Fe2Si5 (P4/mmm), +3% equibiaxial strain in (001), other strain components zero
functional: PET-OMAD-S (machine-learned potential)
energy relative to the unstrained cell: 24.99 meV/atom
mean in-plane stress, positive in tension: 9.595 GPa

NiCu3 (Pm-3m)
functional: PET-OMAD-S (machine-learned potential)
volume: 11.0 Å³/atom

L12 Ni3Pd (Pm-3m)
functional: PBEsol
remark: doubtful
mean Fermi velocity: 2.340 10⁵ m/s

ThFe4Al8 (I4/mmm)
functional: PBEsol
density: 5.890 g/cm³
mean distance to the nearest neighbour: 2.587 Å
lattice constant a: 8.711 Å
lattice constant c: 4.988 Å
mean distance from the Fe site to its 10 nearest neighbours: 2.564 Å

cotunnite-type CaH2 (Pnma)
functional: PBE
calculated band gap: 2.99 eV

Ni (I4/mmm)
functional: AM05
density of states within about 0.2 eV of the Fermi level: 1.478 states/eV per atom
mean Fermi velocity: 3.050 10⁵ m/s
spin polarisation near the Fermi level: -68.13 %
largest spin moment on one atom: 0.590 μB
measured: Ni (Fm-3m): ordered moment 0.62 μB (for Ni, neutron scattering)

2H-WSe2 (P63/mmc), (0001) in-plane biaxial strain of -4.5%
functional: PBE+D3(BJ)
calculated band gap: 0.74 eV
measured: unstrained WSe2 (layer-type, P63/mmc): band gap 1.2 eV

Lu2PBi (R-3m)
functional: MACE-MPA-0 (machine-learned potential)
volume: 24.9 Å³/atom

K3LaI6 (Fm-3m)
functional: PBEsol
remark: without LO-TO splitting
highest zone-center phonon frequency: 153 cm-1

OsFeSb3As (Pm)
functional: PBEsol
lattice constant a: 5.740 Å
lattice constant b: 3.119 Å
lattice constant c: 6.432 Å
density: 9.899 g/cm³
mean distance to the nearest neighbour: 2.475 Å
β of the conventional cell: 91.14 °

ordered Cd0.5Hg0.5Br2 (P-4m2), (001) in-plane biaxial strain of -0.75%
functional: LDA
volume: 30.1 Å³/atom

Zr2N2ClBr (Pmm2), +1.6% biaxial strain in the (001) plane
functional: PBE+D3(BJ)
static dielectric constant: 19.6

body-centered cubic W
functional: PBE
bulk modulus: 305 GPa
measured: bulk modulus 310 GPa (soft)

Pd6Ge2Si (P-62c)
functional: LDA
calculated band gap: 0.00 eV

ordered In0.5Ga1.5O3 (R3), -2.25% uniaxial strain parallel to [0001]
functional: PBEsol
mean transverse strain: 0.539 %

ordered Sn0.5Si0.5O2 (Pmmm), under 10 GPa
functional: HSE06@PBE
calculated band gap: 3.83 eV